First-principles data

Crystal & Space group & System & Theory & Computed band gap E$_{g}$ [eV] & observed \\
\hline
ordered Li$_{0.5}$Na$_{0.5}$AgI$_{2}$ & I-42m, tetragonal & - & DD-RSH-CAM & 4.8 & - \\
ordered LiMg$_{0.5}$Zn$_{0.25}$Cd$_{0.25}$As & I-42m, tetragonal & - & DFT-HSE06 & 1.7 & - \\
Mo$_{3}$Zn & Pm-3n, cubic & - & PBEsol+DMFT & 0.0 & - \\
HgO & R3m, rhombohedral & - & MS2 & 0.0 & HgO (Pnma): band gap 2.2 eV (at an unstated temperature) \\
Ag$_{5}$Cu$_{3}$ & P4/mmm, tetragonal & - & r2SCAN+D4 & 0.0 & - \\
ordered Mg$_{0.875}$Cd$_{0.125}$O & Cmmm, orthorhombic & on the lattice of Mg7ZnO8 & DFT-HSE06 & 4.6 & - \\
Rb$_{2}$AuH$_{5}$ & I4mm, tetragonal & +3.6% biaxial strain in the (001) plane, other dimensions held & HISS+SOC & 3.0 & - \\
ScGe$_{2}$NbO$_{8}$ & I-4m2, tetragonal & on the lattice of YGe2NbO8 & DD-RSH-CAM & 5.7 & - \\
MgAl$_{2}$O$_{4}$ spinel & - & -1.2% uniaxial strain along [111] & RS-DDH & 8.8 & - \\
TaNb$_{2}$Co$_{2}$Mo & Cmmm, orthorhombic & on the lattice of TaNb2W2Mo & DFT-HSE06 & 0.0 & - \\
Ga$_{2}$B$_{4}$As$_{3}$Sb$_{3}$ & P3m1, trigonal & - & DFT-PBEsol & 0.2 & - \\
γ′-GaSe & R-3m & - & HSE06+D3 & 1.8 & GaSe (ε): band gap 2.0 eV (298 K, direct) \\
WRuAl$_{2}$ & I4/mmm, tetragonal & - & LDA (VWN) & 0.0 & - \\
Ba$_{4}$SbAs$_{3}$O$_{14}$ & C2/m, monoclinic & - & DFT-PBEsol & 0.5 & - \\
Sr$_{2}$Bi$_{2}$O$_{7}$ & Imma, orthorhombic & -2.4% uniaxial strain along [001], other dimensions held & DFT-HSE06 & 1.9 & - \\
La$_{2}$Lu$_{3}$ZrGa$_{4}$ & C222, orthorhombic & - & DFT-HSE06 & 0.0 & - \\